With WC, we obtain for Zr3NbGa2C2 (P3m1) a near-Fermi-level density of states (DOS, window half-width ≈ 0.2 eV) of 0.366 states/eV per atom.

Calculations on Ag2ZnGeS3Te (Cm, no. 8) with DFT (r2SCAN) yield an a-axis length of 7.946 Å, a cell length b of 7.633 Å, a c-axis lattice parameter of 7.312 Å, a theoretical density of 5.131 g/cc, an average nearest-neighbor distance of 2.376 Å and an interaxial angle β in the conventional cell of 122.6 °.

Calculations on Zn2CuAs (zinc copper arsenide) (Fm-3m, no. 225) with HISS+SOC yield a mean atomic volume of 15.8 Å³/atom.

Calculations on WRe3S6Te2 (P3m1) with rVV10 yield a second-order elastic constant C13 of 10.85 GPa, a second-order elastic constant C33 of 51.44 GPa, a second-order elastic constant C44 of 11.22 GPa, a max. atomic spin moment ms of 0.310 Bohr magnetons and a polycrystalline Poisson's ratio ν (Hill average) of 0.303.

With hybrid DFT (HSE06), we obtain for NaTlTe2 (sodium thallium telluride) (P-4m2, no. 115) (at the lattice parameters of NaInTe2) a calculated band gap of 0.76 eV.

With DFT (r2SCAN), we obtain for tetragonal Sr2ZnMoO6 a calculated band gap of 2.51 eV. As measured, it has a band gap of 2.7 eV (powder, diffuse reflectance).

With hybrid DFT (HSE06), we obtain for MnP-type NiSi (Pnma) (+3% biaxial strain in the (001) plane) a calculated band gap of 0.00 eV. In experiments on unstrained NiSi (Pnma), the band gap is 0 eV (metallic, no gap).

With DD-RSH-CAM, we obtain for NaLiSrBr4 (sodium lithium strontium bromide) (Cm, no. 8) (under 2 GPa pressure) a calculated Eg (direct) of 7.296 eV.

Calculations on intermetallic MgScPt (Cmcm, no. 63) (under biaxial strain of -4.5% in the (001) plane) with BEEF-vdW yield a mean atomic volume of 18.4 Å³/atom.

With DFT (r2SCAN), we obtain for Li6SbAs (P4/nmm, no. 129) (m/n superlattice, m = 2, n = 2) a theoretical density of 3.130 g/cc, an average nearest-neighbor distance of 2.713 Å, a c-axis lattice parameter of 12.71 Å, a Sb–neighbour distance averaged over the 8 closest atoms of 2.797 Å and an As–neighbour distance averaged over the 8 closest atoms of 2.683 Å.

Calculations on KTlCu2Br4 (potassium thallium copper bromide) (I222, no. 23) with DFT (PBEsol) yield a CBM effective mass of 3.79 m0.

Calculations on AsSe4SF (P1, no. 1) with rVV10 (remark: doubtful: the cell and its end members may not have kept one structure) yield an energy relative to the composition-weighted average of AsS5F and AsSe5F in their P1 forms of 12.36 meV atom⁻¹.

With PET-OMAD-S (machine-learned potential), we obtain for Ca4SSe2Te (P-4m2, no. 115) (remark: without LO-TO splitting) a highest optical phonon frequency at Γ of 298 cm⁻¹.

Calculations on HfTi3Si2C6 (P3m1, no. 156) with B1WC yield a calculated Eg (direct) of 1.635 eV.

Calculations on AgMn2InTe4 (silver manganese indium telluride) (I-42m, no. 121) with DFT (LDA) yield a max. atomic spin moment ms of 3.991 Bohr magnetons.

With DFT (PBEsol), we obtain for intermetallic TaIrTiAl (F-43m, no. 216) (remark: not the ground state) a near-Fermi-level density of states (DOS, window half-width ≈ 0.2 eV) of 0.870 states/eV per atom, an average Fermi velocity of 2.392 10⁵ m/s, a spin polarization near the Fermi level of -3.69 %, a G_Hill of 81.72 GPa, a Young's modulus (Voigt–Reuss–Hill average) of 215.4 GPa and a second-order elastic constant C11 of 265.2 GPa.

With PET-OMat-S (machine-learned potential), we obtain for CsZn4BiAs2 (P4/mmm) (-2% uniaxial strain along [001]) a frequency of the lowest Γ-point optical mode (negative values denote imaginary frequencies) of -30.68 cm⁻¹.

With hybrid DFT (HSE06), we obtain for La2Pb2SO3Cl2 (Pm, no. 6) a theoretical density of 5.766 g/cc, an average nearest-neighbor distance of 2.508 Å, an a-axis length of 7.145 Å, a cell length b of 4.073 Å, a c-axis lattice parameter of 8.688 Å and an interaxial angle β in the conventional cell of 106.2 °.

Calculations on K3ScNb2O8 (P-3m1) (on the lattice of K3LuNb2O8) with hybrid DFT (HSE06) yield a calculated Eg (direct) of 5.738 eV.

Calculations on Bi3S3O2 (I4/mmm, no. 139) (under biaxial strain of +2.4% in the (001) plane) with TASK yield a calculated Eg (direct) of 0.912 eV.

With DFT (r2SCAN), we obtain for Ti2VWN2 (titanium vanadium tungsten nitride) (P4mm, no. 99) a theoretical density of 8.200 g/cc, an average nearest-neighbor distance of 2.034 Å, an a-axis length of 2.962 Å, a c-axis lattice parameter of 8.274 Å and a ⟨dNN⟩ (V site, 5-fold coordination) of 2.110 Å.

Calculations on BaSr2Mg2O5 (barium strontium magnesium oxide) (C2/m, no. 12) with DFT (r2SCAN) yield a CBM effective mass of 0.61 m0.

With HLE17, we obtain for CsKCd2SPo2 (Cm) (+1.2% biaxial strain in the (001) plane) a calculated Eg (direct) of 1.704 eV.

With DFT (r2SCAN), we obtain for Y6MoO12 (R-3) (+3% uniaxial strain along [11-20]) (remark: without LO-TO splitting) a highest optical phonon frequency at Γ of 762 cm⁻¹.

With PET-OMAD-S (machine-learned potential), we obtain for MgGeAs2 (I-42d) (remark: without LO-TO splitting) a highest optical phonon frequency at Γ of 286 cm⁻¹.

With hybrid DFT (HSE06), we obtain for SnGe2N4 (Imma) (+1% biaxial strain in the (010) plane) a calculated Eg (direct) of 1.974 eV.

With hybrid DFT (HSE06), we obtain for IrPtCuGa (F-43m) a K0 of 230 GPa.

With revPBE0, we obtain for BaLaS2F (P4/nmm, no. 129) (under biaxial strain of +1% in the (100) plane) a mean atomic volume of 27.0 Å³/atom.

Calculations on Sn2S3Se (P-1, no. 2) (+1.6% (100) biaxial strain, out-of-plane dimension fixed) with PBE0 yield a calculated band gap of 2.26 eV.

Calculations on Ba2ZnSbO6 (Fm-3m) with WC yield a near-Fermi-level density of states (DOS, window half-width ≈ 0.2 eV) of 0.959 states/eV per atom.

With DFT (LDA), we obtain for CaAl4As4Se (R3m) a directional harmonic mean hole mass ⟨1/mh*⟩⁻¹ of 0.300 m0.

Calculations on K2BrCl (P-6m2, no. 187) with MS0 yield an energy relative to the composition-weighted average of KCl and KBr in their P63/mmc forms of 9.904 meV atom⁻¹.